Mn2FePtPd2 (space group P4mm) (on the lattice of Mn2FePtNi2) was studied in PBEsol, where its magnetic moment per atom equals 1.87 μ_B/atom. Sn<sub>3</sub>TiS<sub>7</sub>Se (space group #160) (uniaxial strain ∥ [0001]: +1%) was studied in PBEsol, where its reciprocal of the direction-averaged inverse hole effective mass equals 0.808 mₑ, its total energy per atom referenced to zero strain equals 0.493 meV atom⁻¹ and its longitudinal stress in uniaxial tension (+) or compression (−) equals 0.756 GPa. CrCu<sub>2</sub>Na<sub>2</sub>Te<sub>4</sub> (space group #12) was studied in HSE06, where its DOS near E<sub>F</sub> (about ±0.2 eV) equals 0.215 states/eV per atom, its spin polarisation near the Fermi level equals 5.56 % and its largest local spin magnetic moment μ<sub>spin</sub> equals 3.442 μB. MnH12TeO9 (space group R3) (at a pressure of 3 GPa) was studied in PBEsol, where its mean atomic volume equals 8.3 Å³/atom. Within PBEsol, CdTi<sub>4</sub>C<sub>2</sub>As (space group #187) is found to have a DOS near E<sub>F</sub> (about ±0.2 eV) of 0.666 states/eV per atom. InHf<sub>2</sub>C MAX phase was studied in LDA, where its DOS near E<sub>F</sub> (about ±0.2 eV) equals 0.252 states/eV per atom. Within r²SCAN+SOC, La<sub>4</sub>GeAsTe<sub>2</sub> (space group #10) (remark: doubtful: it includes the strain energy of another functional's geometry) is found to have a formation energy per atom of -1.72 eV per atom. Within r2SCAN, In<sub>2</sub>CdCu<sub>2</sub>Se<sub>5</sub> (space group #8) ((001) plane strained biaxially by +0.8%) is found to have a total energy per atom referenced to zero strain of 0.667 meV atom⁻¹ and an average in-plane stress (σ<sub>xx</sub> + σ<sub>yy</sub>)/2 (tensile > 0) of 0.520 GPa. Measurements on unstrained Sr2TiO4 (I4/mmm) find a volume of 13.58 Å³/atom (diffraction). Within vdW-DF-cx, Ruddlesden-Popper Sr2TiO4 (space group I4/mmm) (+1.5% biaxial strain in the (001) plane) is found to have a mean atomic volume of 13.8 Å³/atom. Within LDA+SOC, RhBaO<sub>3</sub> (space group #194) is found to have a mean atomic volume of 13.5 Å³/atom. Within PBEsol, Zn<sub>3</sub>BeS<sub>4</sub> (space group #215) is found to have an elastic tensor component C<sub>44</sub> of 54.31 GPa, a Hill-averaged Poisson ratio of 0.291, a speed of sound (longitudinal, polycrystalline) of 5.953 km s⁻¹, a transverse elastic wave velocity in the polycrystal of 3.233 km s⁻¹ and a Debye temperature Θ<sub>D</sub> from the average sound velocity of 410.7 K. Within PBEsol+DMFT, Cu<sub>3</sub>PtCo<sub>3</sub> (space group #44) is found to have a maximum long-time d-shell magnetic moment in the paramagnetic phase of 1.330 μB, a max. d-shell μ<sub>inst</sub> of 1.735 μB and a QP mass enhancement of 3.189. Within MACE-MPA-0 (machine-learned potential), AlIn<sub>2</sub>Sb<sub>3</sub> (space group #63) (remark: doubtful: it relaxed to a cell whose proportions differ from the given one's by over 8%) is found to have a mean atomic volume of 26.8 Å³/atom. Within LAK, CrRu3 (space group Pm-3m) (+1.6% uniaxial strain along [001]) is found to have a DOS near E<sub>F</sub> (about ±0.2 eV) of 1.057 states/eV per atom, an average band velocity magnitude at E<sub>F</sub> of 4.443 10⁵ m/s, a total energy per atom referenced to zero strain of 2.602 meV atom⁻¹ and a longitudinal stress in uniaxial tension (+) or compression (−) of 3.950 GPa. MoPt2Al4 (space group R-3m) (on the lattice of CrPt2Al4) was studied in MACE-MPA-0 (machine-learned potential), where its bulk modulus K equals 188 GPa. Within rev-vdW-DF2, Sn<sub>4</sub>S<sub>5</sub>Se<sub>2</sub>Te (space group #156) (uniaxial strain ∥ [11-20]: -1.5%) is found to have a mean atomic volume of 24.7 Å³/atom. In the lab, unstrained Fe3Si (DO3, Fm-3m) shows an ordered moment of 2.2 μB (for Fe, Fe [B] site, 8 Fe neighbours). Fe3Si (space group Fm-3m) (-2.4% uniaxial strain along [001]) was studied in PBEsol, where its DOS near E<sub>F</sub> (about ±0.2 eV) equals 0.940 states/eV per atom, its average band velocity magnitude at E<sub>F</sub> equals 2.012 10⁵ m/s, its spin polarisation near the Fermi level equals 19.74 %, its largest local spin magnetic moment μ<sub>spin</sub> equals 2.466 μB, its total energy per atom referenced to zero strain equals 3.674 meV atom⁻¹ and its longitudinal stress in uniaxial tension (+) or compression (−) equals -4.500 GPa. Within rVV10, C<sub>20</sub>H<sub>16</sub>Br<sub>4</sub>FeS<sub>8</sub>Se<sub>8</sub> (space group #2) (uniaxial strain ∥ [010]: -0.5%) is found to have an a of 6.634 Å, a cell parameter along the b axis of 8.081 Å, a lattice constant c of 33.30 Å, a crystal density of 2.838 g/cm^3, an average nearest-neighbor distance of 1.474 Å and a minimum first-shell coordination distance d<sub>min</sub> of H of 1.091 Å. Within OFR2, Cu<sub>2</sub>Rh<sub>3</sub>Lu<sub>3</sub>Mg (space group #38) is found to have a computed E<sub>g</sub> of 0.00 eV. Within r²SCAN+D4, In4NP2As (space group Pmm2) is found to have a DOS near E<sub>F</sub> (about ±0.2 eV) of 0.020 states/eV per atom. C10H6Se2 (space group P-1) (at 1 GPa) was studied in HSE06+D3, where its a equals 5.608 Å, its cell parameter along the b axis equals 7.616 Å, its lattice constant c equals 9.852 Å, its crystal density equals 2.325 g/cm^3, its average nearest-neighbor distance equals 1.236 Å and its minimum first-shell coordination distance d<sub>min</sub> of Se equals 1.867 Å. Within r²SCAN0, AlGa<sub>4</sub>BAs<sub>6</sub> (space group #156) ((11-20) plane strained biaxially by -2%) is found to have a computed smallest direct gap of 1.453 eV. Ta5Mn4Rh (space group P4/mmm) was studied in r2SCAN, where its mean atomic volume equals 14.5 Å³/atom. Within GAM, NiSiP<sub>2</sub> (space group #115) ((001) plane strained biaxially by +0.5%) is found to have a mean atomic volume of 16.9 Å³/atom.